| compound | space group | system | method | result | experiment |
|---|---|---|---|---|---|
| tetragonal Rh₂PdSn | #139 | - | OFR2 | density of states within about 0.2 eV of the Fermi level 1.321 states/eV per atom; mean Fermi velocity 2.553 10⁵ m/s | - |
| Pt3AuZn4 | P4/mmm | - | LDA+SOC | density of states within about 0.2 eV of the Fermi level 0.258 states/eV per atom | - |
| orthorhombic FeB | #63 | strained +4.5% in shear between [100] and [001] | r2SCAN | density of states within about 0.2 eV of the Fermi level 0.473 states/eV per atom; mean Fermi velocity 3.847 10⁵ m/s; spin polarisation near the Fermi level -48.16 %; largest spin moment on one atom 2.037 μB; energy relative to the unstrained cell 10.75 meV/atom; shear stress 9.416 GPa | unstrained FeB (Pnma): ordered moment 1.1 μB (for Fe, 4 K, magnetisation) |
| trigonal GeSiC | #156 | pressurized to 1.5 GPa | r²SCAN+rVV10 | density of states within about 0.2 eV of the Fermi level 0.174 states/eV per atom | - |